DFT results

HSE06@PBE predicts that Te3MoO12 [R-3] (-0.5% biaxial strain in the (0001) plane) has a calculated band gap of 3.28 eV.
rev-vdW-DF2 predicts that 3R-WS2 [R3m] (+2% biaxial strain in the (10-10) plane) has a calculated band gap of 1.07 eV. Measurements on unstrained WS2 (3R, R3m) find an optical gap of 2.07 eV.
AM05 gives Hf2TiVN4 [P4mm] (at 4 GPa) a calculated band gap of 0.00 eV.
PBE0 predicts that Ga2PAs [R3m] (on the lattice of In2PAs) has a calculated band gap of 0.44 eV. As measured, unstrained Ga2PAs (alloy, F-43m) has a band gap of 2.0 eV (300 K).